Crystal & Symmetry & measured & Functional & Remark & Formation enthalpy [eV atom⁻¹] \\
\hline
trigonal EuCdZnP2 & No. 156 & - & r2SCAN meta-GGA & doubtful: it includes the strain energy of another functional's geometry & -0.76 \\
rhombohedral Ta2WN3 & No. 155 & - & rev-vdW-DF2 & - & -1.00 \\
In2AlGaS6 & P-6m2 & - & DFT (PBEsol) & - & -0.64 \\
gamma-trisilicon tetranitride & No. 227 & formation enthalpy -776 kJ/mol (powder, oxide melt drop solution calorimetry) & DFT-LDA & - & -1.34 \\
tetragonal BaFe2PbO6 & No. 123 & - & r2SCAN meta-GGA & doubtful: it includes the strain energy of another functional's geometry & -1.80 \\
Pt2Ge & P63/mmc & - & MACE-MPA-0 (machine-learned potential) & doubtful: it relaxed to a cell whose proportions differ from the given one's by over 8% & -0.27 \\
orthorhombic MnNiCl4 & No. 65 & - & DFT (PBE) & - & -0.85 \\
orthorhombic Ti3W4 & No. 69 & - & r²SCAN+rVV10 & doubtful: it includes the strain energy of another functional's geometry & 0.02 \\